Task: estimate the GGA-PBEsol result for In₇P₅As₂ (C2) (C2-ordered, unlike-pair fraction 43%).
Answer: E_form -0.2 eV per atom

Q: What does GGA-PBE give for barium titanium tin oxide (Ba₂TiSnO₆) (P4/mmm) (biaxially strained by -2.4% in the (100) plane) (remark: doubtful)?
A: The elastic strain energy is 16.24 meV/atom.

Task: estimate the GFN1-xTB (tight binding) result for titanium vanadium carbide (TiVC₂) (R3̄m) (biaxially strained by +2% in the (112̄0) plane).
Answer: volume 9 Å³/atom

Task: estimate the LAK result for ZrTaC2 (Pmm2) (-2.25% biaxial strain in the (001) plane, other dimensions held).
Answer: DOS near E_F (about ±0.4 eV) 0.239 states/eV per atom

Task: estimate the PET-MAD-S 1.6+D3(BJ) (machine-learned potential) result for In₄TeSeS₂ (P3m1).
Answer: wavenumber of the lowest-lying optical phonon at the Brillouin zone centre (negative if imaginary) 19.93 cm-1

Q: What does PET-OMat-S (machine-learned potential) give for scandium indium aluminum nitride (ScInAl₂N₄) (Pm) (+2.4% uniaxial strain parallel to [010])?
A: The volume is 13 Å³/atom.

Task: estimate the r²SCAN result for cobalt titanium ruthenium silicide (Co₂TiRuSi₈) (Pmm2).
Answer: volume 14 Å³/atom

Task: estimate the GGA-PBEsol result for Pb2BiTaO6 (Amm2) (+1.5% biaxial strain in the (100) plane).
Answer: calculated direct band gap 1.970 eV

Task: estimate the MACE-MPA-0 (machine-learned potential) result for the Pt-Cu compound PtCu₅ (R3̄m).
Answer: c11 86.43 GPa, c12 86.36 GPa, c13 90.61 GPa, c33 95.08 GPa and c44 -5.10 GPa

Q: What does GGA-PBE give for HfSnTi2O8 (P2)?
A: The mass per unit volume is 5.540 g/cm3, the average distance from each atom to its closest neighbor is 1.963 Å, the lattice parameter a is 5.497 Å, the cell parameter along the b axis is 5.507 Å, the unit-cell edge length c is 5.827 Å and the lattice angle β of the conventional cell is 117.7 degrees.

Q: What does DFT-LDA give for Al₃In₃PAs₅ (P3m1)?
A: The m_e* is 0.06 m_e.

Task: estimate the GGA-PBE result for Ag3Cu3SnSb (Pmm2) (at 8 GPa).
Answer: DOS near E_F (about ±0.2 eV) 0.215 states/eV per atom

Task: estimate the MACE-MPA-0 (machine-learned potential) result for magnesium cadmium zinc oxide (MgCdZn₄O₆) (P3m1).
Answer: Hill-averaged shear modulus G_H 33.97 GPa, polycrystalline Young's modulus (Hill) 92.80 GPa, c11 162.3 GPa, c12 92.80 GPa, c13 85.93 GPa and c33 186.6 GPa

Q: What does GFN1-xTB (tight binding) give for cobalt platinum nickel silicide (Co₂PtNiSi₄) (Pm) (biaxially strained by -1% in the (001) plane) (remark: doubtful: it relaxed to a cell whose proportions differ from the given one's by over 8%)?
A: The elastic strain energy is 1.770 meV/atom and the avg. in-plane stress (+ = tension) is -2.204 GPa.

Task: estimate the PET-OMat-S (machine-learned potential) result for a 2D form of Pb₂SSe (uniaxial strain of +2% in the sheet plane, transverse to the shortest primitive vector).
Answer: wavenumber of the lowest-lying optical phonon at the Brillouin zone centre (negative if imaginary) 37.79 cm-1

Q: What does PBEsol+D3(BJ) give for SnGeSiSe₆ (P2) (biaxially strained by -0.8% in the (100) plane) (remark: doubtful: the gap is so narrow that the bands may be inverted)?
A: The hole conductivity effective mass (directional harmonic mean) is 0.996 m_e.

Task: estimate the GGA-PBE result for niobium carbide (Nb₂C) (P3̄m1) (biaxially strained by +1% in the (0001) plane, cell otherwise fixed).
Answer: DOS near E_F (about ±0.2 eV) 0.504 states/eV per atom, elastic strain energy 4.750 meV/atom and avg. in-plane stress (+ = tension) 5.148 GPa

Task: estimate the HSE06@PBE result for cubic perovskite ZrBaO₃ (at 8 GPa, starting from the Amm2 structure).
Answer: calculated direct band gap 5.332 eV
Measurements on ZrBaO3 (cubic perovskite, Pm-3m) at ambient pressure find a smallest direct gap of 4.86 eV (UV-visible transmittance).

Task: estimate the GGA-PBEsol result for MnCs₄As₂Cl₁₂ (R3̄m).
Answer: hole conductivity effective mass (directional harmonic mean) 1.352 m_e, maximum local spin moment 4.201 Bohr magnetons, Hill-averaged shear modulus G_H 9.86 GPa, polycrystalline Young's modulus (Hill) 24.70 GPa, c11 30.44 GPa and c12 9.78 GPa

Task: estimate the rigid-ion Morse (force field) result for BaCaTi2O6 (Imm2) (remark: doubtful).
Answer: Hill-averaged shear modulus G_H 95.23 GPa, polycrystalline Young's modulus (Hill) 240.3 GPa, ν_H 0.262, longitudinal wave velocity of the polycrystalline aggregate 7.651 km s⁻¹, isotropic aggregate V_S 4.346 km s⁻¹ and θ_D^el 625.6 K

Q: What does vdW-DF-cx give for ZrPCl (P4̄m2)?
A: The hole conductivity effective mass (directional harmonic mean) is 1.049 m_e.

Task: estimate the GGA-PBEsol result for the Co-Fe compound CoFe (Cmmm) (+0.5% uniaxial strain parallel to [001]) (remark: doubtful).
Answer: magnetic moment per atom 2.1 μ_B/atom
Experimentally, unstrained Fe0.5Co0.5 (Pm-3m) has a saturation moment per atom of 2.42 μB (magnetization).

Task: estimate the RPBE result for SnHfS₂Se₂ (P2/m).
Answer: DOS at E_F 0.124 states/eV per atom

Q: What does mBJ give for magnesium gallium aluminum oxide (Mg₂GaAl₃O₈) (Cm)?
A: The m_e* is 0.41 m_e.

Q: What does r²SCAN give for Ge₇S₃Se₄ (R3m) (R3m-ordered, unlike-pair fraction 14%) (remark: doubtful: it includes the strain energy of another functional's geometry)?
A: The configurational energy relative to the ordered R3m structure containing 29% unlike pairs is 0.093 meV/atom.

Task: estimate the revPBE+D3(BJ) result for aluminum indium antimonide (AlInSb₂) (P4̄m2) (-0.75% uniaxial strain parallel to [001]).
Answer: calculated direct band gap 0.804 eV

Q: What does r²SCAN give for a 2D form of GeBiSbSe₄?
A: The CBM depth below vacuum is 4.7 eV.

Task: estimate the PW91 result for KCsGe₂Cl₆ (P4/mmm) (under 6 GPa pressure).
Answer: calculated E_g 0.0 eV

Task: estimate the GGA-PBEsol result for Li2SbNbO6 (Amm2).
Answer: E_form -2.0 eV per atom

Task: estimate the HSE06@PBE result for a 2D form of BiSbTe₃ (strained +1.5% along both in-plane axes).
Answer: CBM depth below vacuum 4.3 eV

Q: What does rVV10 give for zirconium tin selenide (ZrSn₃Se₈) (P3̄m1) (biaxially strained by -0.75% in the (0001) plane)?
A: The elastic strain energy is 1.029 meV/atom and the avg. in-plane stress (+ = tension) is -0.829 GPa.

Q: What does PET-OMat-S (machine-learned potential) give for the Ni-Cu-Sn compound NiCu₂Sn (P6̄m2)?
A: The c11 is 96.72 GPa, the c12 is 125.5 GPa, the c13 is 87.94 GPa, the c33 is 144.8 GPa and the c44 is 27.43 GPa.